δ-ferrous selenide by PBE -> transverse speed of sound in a polycrystal 2.282 km/s, elastic Debye temperature 301.2 K; vs experiment: FeSe (P4/nmm): Debye temperature 210 K (calorimetric, specific heat)
ThGa (Cmcm) by PBEsol -> transverse speed of sound in a polycrystal 2.091 km/s, elastic Debye temperature 238.0 K
YGaAl2N4 (Cm) by PBEsol -> transverse speed of sound in a polycrystal 3.562 km/s, elastic Debye temperature 514.2 K
ZnIn2Se4 (zinc indium selenide) (Ama2) by PET-OMAD-S+D3(BJ) (machine-learned potential) -> transverse speed of sound in a polycrystal 1.863 km/s, elastic Debye temperature 211.0 K
In3P2As (P6_3mc) by GFN1-xTB (tight binding) -> transverse speed of sound in a polycrystal 2.084 km/s, elastic Debye temperature 232.3 K
tetragonal zirconium oxide by PBEsol (remark: doubtful) -> transverse speed of sound in a polycrystal 3.478 km/s, elastic Debye temperature 520.5 K; vs experiment: ZrO2 (phase not stated): transverse speed of sound 3660 m/s (ceramic, sample density 5.70 g/cm3)
ordered Cd0.25Zn0.75O (Amm2) by WC -> transverse speed of sound in a polycrystal 2.115 km/s, elastic Debye temperature 301.8 K
Lu2ScAlO6 (R3) by MACE-MPA-0 (machine-learned potential) -> transverse speed of sound in a polycrystal 3.352 km/s, elastic Debye temperature 488.2 K
wurtzite MgS (P63mc), started as wurtzite by PBEsol -> transverse speed of sound in a polycrystal 2.927 km/s, elastic Debye temperature 347.5 K
R8 elemental silicon (R-3) by PBE -> transverse speed of sound in a polycrystal 4.992 km/s, elastic Debye temperature 622.8 K; vs experiment: Si (Fd-3m): transverse speed of sound 5.35 km/s (298 K, isotropic average from elastic moduli), Debye temperature 647 K (calorimetric, low-temperature limit, T to 0 K)
SnSi2 (Imm2) by PBE -> transverse speed of sound in a polycrystal 3.375 km/s, elastic Debye temperature 379.8 K
Mg2CdZnO4 (Pm) by PBE -> transverse speed of sound in a polycrystal 2.852 km/s, elastic Debye temperature 402.5 K
AlGa3SbP3 (R3m) by PBEsol -> transverse speed of sound in a polycrystal 3.215 km/s, elastic Debye temperature 378.6 K
Sn2GeSiO8 (Pmmm) by PBE -> transverse speed of sound in a polycrystal 4.060 km/s, elastic Debye temperature 609.0 K
Al3As2P (P3m1) by PBE -> transverse speed of sound in a polycrystal 3.626 km/s, elastic Debye temperature 424.1 K
ZnAg3 (Cmmm) by LDA -> transverse speed of sound in a polycrystal 1.823 km/s, elastic Debye temperature 246.1 K
Co (cobalt metal) (Fd-3m) by PBEsol -> transverse speed of sound in a polycrystal 3.217 km/s, elastic Debye temperature 482.2 K; vs experiment: Co (P63/mmc): transverse speed of sound 3000 m/s; Co (hexagonal, P63/mmc): Debye temperature 385 K (mean value)
Ge6SeTe5 (Cm) by LDA -> transverse speed of sound in a polycrystal 2.290 km/s, elastic Debye temperature 256.4 K
fcc La (Fm-3m) by r²SCAN+rVV10 -> transverse speed of sound in a polycrystal 1.344 km/s, elastic Debye temperature 135.8 K; vs experiment: Debye temperature 140 K (compiled low-temperature limit); La (α, P63/mmc): transverse speed of sound 1540 m/s
Ag (metallic silver) (Fm-3m) by PBEsol -> transverse speed of sound in a polycrystal 1.800 km/s, elastic Debye temperature 236.6 K; vs experiment: transverse speed of sound 1.61 km/s (polycrystal, 295 K), Debye temperature 225 K (fcc)
Al3P2As (P3m1) by PBEsol -> transverse speed of sound in a polycrystal 3.923 km/s, elastic Debye temperature 469.3 K
fcc copper by LDA -> transverse speed of sound in a polycrystal 2.572 km/s, elastic Debye temperature 388.2 K; vs experiment: transverse speed of sound 2320 m/s (A1 (fcc)), Debye temperature 345 K (0 K, from elastic constants)
ordered CdSe0.5Te0.5 (P-4m2) by BLYP -> transverse speed of sound in a polycrystal 1.628 km/s, elastic Debye temperature 166.2 K
Pb2SSe (R-3m) by r²SCAN -> transverse speed of sound in a polycrystal 1.986 km/s, elastic Debye temperature 216.4 K